Calculated properties

compound & symmetry & system & theory & remark & formation energy from the elements [eV per atom] & experiment \\
\hline
WReS$_3$Se & P3m1 & - & PET-OMat-S (machine-learned potential) & doubtful: it includes the strain energy of another functional's geometry & -0.45 & - \\
Ta2O5 & C2/m & started as C2 & LDA & - & -3.14 & Ta2O5 (phase not stated): formation enthalpy = -2090.9 kJ/mol (298 K) \\
Sn2CO6 & C2 & - & LDA & - & -1.43 & - \\
B1 GeC & - & - & LDA & - & 1.29 & - \\
HfMoZr$_2$Te$_8$ & - & 2D sheet & r²SCAN & doubtful: it includes the strain energy of another functional's geometry & -0.76 & - \\
Co2PtNi2 & R3m & - & PBEsol & - & 0.05 & - \\
YGa$_2$N$_3$ & P$\bar{3}$m1 & - & PBE & - & -0.43 & - \\
IrPt$_3$GeSi$_3$ & Pm & - & PBE & - & -0.64 & - \\
Pb$_2$ZrTiO$_6$ & I4mm & - & PBE & - & -2.41 & - \\
Ir$_2$GeSi & Pmn2$_1$ & - & LDA & doubtful: it includes the strain energy of another functional's geometry & -0.48 & - \\
Sn$_5$Ge$_7$Si$_4$ & P3m1 & - & LDA+SOC & doubtful: it includes the strain energy of another functional's geometry & 0.11 & - \\
Mg2HgZn3S6 & P3m1 & - & MACE-MPA-0+D3(BJ) (machine-learned potential) & - & -0.95 & - \\
LiBiO$_2$ & R$\bar{3}$m & - & LDA & - & -1.57 & - \\
Ti2WNbO8 & Pm & - & vdW-DF & - & -2.81 & - \\
Ru2CoNiSi8 & P2/m & - & PET-OMat-S (machine-learned potential) & - & -0.35 & - \\
GeHf$_3$O$_8$ & C2 & - & TPSS & doubtful: it includes the strain energy of another functional's geometry & -2.87 & - \\
CuZn$_5$Te$_6$ & P3m1 & - & PBE & - & -0.37 & - \\
Mn$_5$B$_2$As & I4/mcm & - & PBE & - & -0.31 & - \\
rhombohedral KNbO3 & R3m & - & PBEsol & - & -2.65 & KNbO3 (orthorhombic perovskite, Amm2): formation enthalpy = -1336 kJ/mol (powder, 298 K, oxide melt solution calorimetry with thermochemical cycle) \\
SrPbHf$_2$O$_6$ & Pmm2 & - & rSCAN & doubtful: it includes the strain energy of another functional's geometry & -3.30 & - \\
Zr$_2$Co$_2$BiSb & R3m & - & r²SCAN & doubtful: it includes the strain energy of another functional's geometry & -0.61 & - \\
Li$_2$PbSiO$_4$ & P3$_1$21 & - & PBEsol & - & -2.24 & - \\
Ta$_2$NbC$_3$ & Immm & - & PBEsol & - & -0.68 & - \\
beta-BiI & C2/m & - & r2SCAN+D3(BJ) & - & -0.51 & formation enthalpy = -13.33 kcal/mol (298 K) \\
LaIr$_3$B$_2$ & P6/mmm & - & PBEsol & - & -0.66 & - \\
AsSb$_3$SeTe$_5$ & Cm & - & PBE+D3(BJ) & - & -0.05 & - \\
ZrMoS$_5$ & I4mm & - & PBE & - & -0.49 & - \\
B2 LiAg & - & - & PBE & - & -0.23 & - \\
MgCd$_2$ZnSe$_4$ & Cm & - & vdW-DF-C09 & - & -0.72 & - \\
TbMn$_2$GaAl$_2$ & Cmcm & - & PBE & - & -0.24 & - \\
AlTaSe$_4$ & P$\bar{6}$m2 & - & rev-vdW-DF2 & - & -0.59 & - \\
Sn2SiC & Cm & - & r²SCAN & - & 0.56 & - \\